Simulation summary

When Zr2AlN (10-11) (P6_3/mmc, No. 194) is calculated with r²SCAN, the workfunction is 3.86 eV.

When HgGeF6 (R-3) is calculated with r²SCAN, the ρ_calc is 6.00 g/cm^3, the energy above the convex hull of competing phases is -90 meV/atom and the atomisation energy per atom is 3.48 eV/atom.

We ran r²SCAN on VFe2Co (F-43m, No. 216) and found that its V/N is 11.8 Å³/atom.

When CdGe8Se2 (P-3m1, No. 164) is calculated with r²SCAN+rVV10, the heat of formation is -0.15 eV/atom.

When rock-salt SnP (Fm-3m) is calculated with GGA-PBEsol, the bulk modulus B is 84 GPa.

We ran AMSET without the carriers' screening of phonons (r²SCAN's bands fitted to HSE06's, with spin-orbit coupling) on ZrI2 (zirconium(II) iodide) (Pmn2_1, No. 31) (temperature: 900, bands: hse06, carriers: holes, doping: 19) and found that its μp at 900 K from AMSET is 10 cm² V⁻¹ s⁻¹, its hole mobility μh at 900 K along the second-highest-mobility axis (AMSET) is 8 cm² V⁻¹ s⁻¹, its relative contribution of polar optical phonons to hole scattering in the pure crystal at 900 K is 64 %, its intrinsic hole–polar-phonon scattering rate at 900 K is 73.4 per ps, its AMSET carrier mobility at a p-type doping level of 10¹⁹ cm⁻³ and T = 900 K is 7 cm² V⁻¹ s⁻¹ and its AMSET-predicted p-type electrical conductivity at a carrier density of 10¹⁹ cm⁻³ and T = 900 K is 20 S/cm.

When Hg2CoMoO6 (P1) is calculated with r²SCAN+U, the ρ_calc is 6.19 g/cm^3.

We ran r²SCAN on ScZrZnGa3Al10 (P4mm, No. 99) and found that its ρ_calc is 4.30 g/cm^3, its energy above the convex hull of competing phases is 29 meV/atom, its atomisation energy per atom is 3.71 eV/atom and its total density of states (TDOS) at EF is 0.33 per eV per atom.

We ran r²SCAN+rVV10 on CdZnAs4 (F222, No. 22) and found that its shear modulus is 27 GPa and its Young's modulus is 69 GPa.

When ilmenite-type CuVO3 (R-3, No. 148) is calculated with r²SCAN+U, the heat of formation is -1.80 eV/atom.

When Pd2Ga2O7 (P2/m, No. 10) is calculated with r²SCAN, the V/N is 10.7 Å³/atom.

When MgBe3Te4 (I-42m) (carriers: holes) is calculated with PBEsol, with HSE06's band energies, the μh (best axis, full matrix elements) is 220 cm² V⁻¹ s⁻¹, the μp in the basal plane of a uniaxial (tetragonal, trigonal or hexagonal) crystal is 220 cm² V⁻¹ s⁻¹, the hole mobility parallel to the c axis of a uniaxial crystal is 200 cm² V⁻¹ s⁻¹, the hole mobility weighted by the density-of-states effective mass to the power 3/2 is 78 cm² V⁻¹ s⁻¹, the momentum scattering time of holes is 66 fs and the absolute value of the Seebeck coefficient S at p = 10¹⁸ cm⁻³ (p-type, same model) is 380 uV/K.

We ran r²SCAN+D4 on 2H-molybdenum(IV) sulfide (temperature: 300) and found that its κL,c(300 K) from DFT (r2SCAN) + phonon BTE is 3.84 W/m·K. Measurements on MoS2 (P63/mmc) find a thermal conductivity of 4 W/(m K) (along c, bulk).

When Li4IrH5 (I4/m, No. 87) is calculated with r²SCAN, the shear modulus is 36 GPa and the Young's modulus is 87 GPa.

When Hf3Ti4GeO16 (P2/c, No. 13) is calculated with r²SCAN, the magnetization M is 0.00 μ_B/atom.

When the (011) surface of SrWON2 (Pna21) is calculated with r²SCAN (remark: may be polar), the surface energy σ is 2.77 J/m^2.

When the (111) surface of SrCa3Al2Ge2O12 (P-4m2) is calculated with r²SCAN+rVV10, the surface energy σ is 1.35 J/m^2.

When a (100)-oriented surface of TlInSe2 (thallium indium selenide) (Fd-3m, No. 227) is calculated with r²SCAN, the valence band maximum below the vacuum level is 4.74 eV.

We ran r²SCAN+rVV10 on Li3LuAt6 (P312, No. 149) and found that its ρ_calc is 6.96 g/cm^3 and its energy above the convex hull of competing phases is 36 meV/atom.

We ran r²SCAN on Ni2RhIr2 (Immm) and found that its spectral bandwidth of optical hyperbolicity is 0.00 eV, its CIE 1976 a,b chroma is 2, its L* is 89, its CIELAB red–green component is 0.00, its CIELAB yellow-blue coordinate b* is 2 and its minimum plasma frequency over polarization directions is 4.65 eV.

When GeSi2Sb (R-3m, No. 166) is calculated with r²SCAN+D4, the V/N is 24.9 Å³/atom.

When chalcopyrite CuBTe2 (carriers: holes) is calculated with a model fitted to full electron-phonon transport (PBEsol, on bands fitted to HSE06's, with spin-orbit coupling), the p-type PF_max (averaged over directions, model fitted to full electron-phonon matrix elements) is 55 μW/(cm K²).

When half-Heusler HfIrBi is calculated with Meep, on r²SCAN, the wire grid polarizer contrast ratio at 365 nm is 53.3 dB and the WGP transmission T (λ = 365 nm) is 56 %.

When FeNi2 (Immm, No. 71) is calculated with r²SCAN, the magnetization M is 1.41 μ_B/atom. Experiment gives FeNi2 (alloy, Fm-3m) a saturation moment per atom of 1.444 μB (2 K, SQUID).